Simulation summary

PET-OMat-S (machine-learned potential) run on monoclinic Mg₂HgZnSe₃S (Cm, No. 8) finished: cell volume per atom = 26.0 Å^3/atom
r²SCAN run on tetragonal Ta₃VPd₄ (I4mm, No. 107) finished: cell volume per atom = 15.9 Å^3/atom
r2SCAN+rVV10 run on tetragonal Ti₂Ni (I4/mmm, No. 139) finished: cell volume per atom = 14.3 Å^3/atom; vs experiment: Ti2Ni (Fd-3m): volume 15.11 Å³/atom (diffraction)
PET-OMAD-S (machine-learned potential) run on tetragonal IrRh₂Pt (P4/mmm, No. 123) finished: cell volume per atom = 14.0 Å^3/atom
MACE-MPA-0 (machine-learned potential) run on orthorhombic PbAgBi (Cmc2₁, No. 36) finished: cell volume per atom = 29.1 Å^3/atom
r²SCAN run on hexagonal TiCu₂Al (P6₃/mmc, No. 194) finished: cell volume per atom = 13.9 Å^3/atom; vs experiment: TiCu2Al (Fm-3m): volume 13.66 Å³/atom (diffraction)
GGA-PBEsol run on tetragonal In₂Ga₂AlSb₅ (I4̄m2, No. 119) finished: cell volume per atom = 31.0 Å^3/atom
r²SCAN run on tetragonal Mg₂WPd₉ (P4/mmm, No. 123) finished: cell volume per atom = 15.1 Å^3/atom
PET-OMat-S+D3(BJ) (machine-learned potential) run on orthorhombic DySI (Pmmn, No. 59) (remark: not the ground state) finished: cell volume per atom = 33.0 Å^3/atom
r²SCAN run on monoclinic silver indium sulfide (C2/m, No. 12) finished: cell volume per atom = 24.0 Å^3/atom; vs experiment: AgInS2 (R-3m): volume 19.76 Å³/atom (diffraction)
GGA-PBEsol run on Hf3ZrNi4Au2 (Amm2) finished: cell volume per atom = 15.6 Å^3/atom
optB86b-vdW run on monoclinic HfNbC (Cm, No. 8) finished: cell volume per atom = 15.0 Å^3/atom
r2SCAN+D3(BJ) run on monoclinic InGaAl₂O₆ (C2/c, No. 15) finished: cell volume per atom = 11.5 Å^3/atom
MACE-MPA-0+D3(BJ) (machine-learned potential) run on monoclinic Sn₄PtS₉Se (Cm, No. 8) finished: cell volume per atom = 21.9 Å^3/atom
GGA-PBEsol run on orthorhombic Sc₃Hf₂ZrRu₃Ir₃ (Imm2, No. 44) finished: cell volume per atom = 16.4 Å^3/atom
r²SCAN run on orthorhombic Cd₂SeTe (Pmn2₁, No. 31) finished: cell volume per atom = 31.9 Å^3/atom